First-principles data

[r²SCAN with independent particles and HSE06's gap] cadmium beryllium telluride (Cd4BeTe5) (I-4), gap: HSE06, wavelength: 589, thickness: 30: polarization anisotropy of the absorption onset = 0.02 eV, absorption coefficient at 589 nm = 2.09 per μm, maximum theoretical power conversion efficiency (PCE) of a solar absorber layer 30 nm thick = 6.03 %, independent-particle electronic dielectric constant = 7.17
[HSE06 hybrid DFT] β-GaTe: calculated Eg = 0.89 eV; vs measured: GaTe (P63/mmc): smallest direct gap = 1.45 eV (film, optical transmission)
[a model fitted to full electron-phonon transport (PBEsol, on bands fitted to HSE06's)] gallium nitride (GaN), carriers: electrons: n-type PF_max (averaged over directions, model fitted to full electron-phonon matrix elements) = 22 μW/(cm K²)
[r2SCAN meta-GGA] yttrium germanide (Y3Ge7) (Cmmm), (131) slab: work function Φ = 3.87 eV
[r2SCAN meta-GGA] zirconium gallium sulfide (Zr4Ga2S) (Pbam), (201) slab: surface energy = 1.15 J m⁻²
[r²SCAN, harmonic] BMg3N3 (P6_3/mmc): lowest optical phonon frequency ω_opt(Γ) in r2SCAN (< 0 if imaginary) = 52 cm⁻¹, r2SCAN maximum zone-center phonon frequency without the nonanalytic correction = 1848 cm⁻¹, DFT (r2SCAN) frequency of the lowest-lying period-doubling lattice mode (imaginary taken as negative) = 28 cm⁻¹, phonon ω_min (r2SCAN, negative if imaginary, else 0) = -67 cm⁻¹, highest frequency in the r²SCAN phonon dispersion = 1848 cm⁻¹
[r2SCAN meta-GGA] Nb2Cu (P4/nmm): r2SCAN resistivity of a square wire of width 8 nm at 300 K, including any spin-orbit correction = 35.0 μΩ cm, Drude relaxation time at 300 K (r2SCAN, with any spin-orbit correction) = 7.8 fs, phonon contribution to the resistivity at 77 K from Ziman's formula with the r2SCAN functional and any spin-orbit coupling (SOC) correction = 4.21 μΩ cm, plasma energy ħω_p calculated with r2SCAN, including any SOC shift = 4.95 eV, r2SCAN phonon-limited temperature coefficient of resistivity α at 300 K with any correction for spin-orbit coupling = 0.359 % per K, maximum-to-minimum directional resistivity ratio = 1.42
[r²SCAN+U] SrLaFeSnO6 (P21): formation energy per atom = -2.69 eV atom⁻¹
[r2SCAN meta-GGA] potassium nitride (KN5) (Pnma): formation energy per atom = -0.01 eV atom⁻¹
[r2SCAN meta-GGA] aluminum vanadium oxide (AlVO3) (R-3): volume per atom = 9.3 A^3/atom
[Boltzmann equation in the hybrid HSE06] Cd5SSe4 (Imm2), temperature: 300: average lattice thermal conductivity at 300 K from the Boltzmann transport equation (HSE06) = 8.15 W m⁻¹ K⁻¹, HSE06-BTE phonon thermal conductivity at 300 K, minimised over all directions = 7.09 W m⁻¹ K⁻¹, κph anisotropy ratio (max/min, 300 K, HSE06-BTE) = 1.27, mean ratio of phonon linewidth to phonon frequency at 300 K from the Boltzmann equation with HSE06 force constants = 2.65 %, fractional contribution of the wave-like channel to κph at T = 300 K (BTE, HSE06 force constants) = 2.25 %
[G0W0@r²SCAN] AsSSe (C2/m): fast impact-ionisation onset E_onset (electrons, G0W0) = 4.12 eV, calculated G₀W₀ bandgap Eg entering the impact ionisation rates = 0.71 eV, onset energy of fast impact ionization for holes (G0W0) = 3.3 eV, G0W0 electron lifetime at 15 eV above the CBM = 0.51 fs
[an optimally tuned hybrid (PBE-based, with a spin-orbit correction)] barium titanium oxide (BaTi4O9) (Pmmn): calculated optimally tuned hybrid-functional separation between the lowest direct gap and the fundamental gap = 0.25 eV
[r2SCAN meta-GGA] GeN6Sr7 (Pbcn): theoretical density = 4.87 g/cc, decomposition energy (negative if stable) = -12 meV per atom, cohesive energy of the solid = 3.99 eV atom⁻¹
[r2SCAN meta-GGA] calcium bismuth manganese oxide (Ca3BiMn4O12) (Pm): volume per atom = 10.7 A^3/atom
[Boltzmann equation in r²SCAN+rVV10] magnesium cadmium zinc selenide (MgCdZn2Se4) (I-4), temperature: 300: mean κ_lat at T = 300 K obtained by solving the phonon Boltzmann equation with r2SCAN force constants = 7.02 W m⁻¹ K⁻¹, lattice thermal conductivity along the least conductive direction at 300 K (BTE, r2SCAN) = 6.59 W m⁻¹ K⁻¹, κph anisotropy ratio (max/min, 300 K, r2SCAN-BTE) = 1.10, average frequency-normalised phonon broadening at 300 K from r2SCAN including dispersion interactions = 1.2 %, coherence fraction κC/(κP + κC) at 300 K from r2SCAN BTE calculations = 1.36 %